According to PBEsol, BaZrN2 (space group P4/nmm) has an average volume per atom of 17.8 A^3/atom.

At the r2SCAN+rVV10 level, Hf3Se2 (space group I4/mmm) (without spin polarization) shows an average volume per atom of 21.1 A^3/atom.

According to r2SCAN+rVV10, LiMgCd4Zn5InS12 (space group P2/m) has an average volume per atom of 22.0 A^3/atom.

At the r2SCAN level, Th2N (space group P-3m1) shows an average volume per atom of 22.5 A^3/atom.

At the r2SCAN level, half-Heusler titanium nickel tin shows an average volume per atom of 17.2 A^3/atom. Measurements on TiNiSn (F-43m) find a volume of 17.47 Å³/atom (diffraction).

At the r2SCAN level, Al2(CN2)3 (space group Imm2) shows an average volume per atom of 22.8 A^3/atom.

According to r2SCAN+rVV10, CsAgTe (space group P-1) has an average volume per atom of 38.5 A^3/atom.

At the r2SCAN level, PdSiO3 (space group R-3) shows an average volume per atom of 16.6 A^3/atom.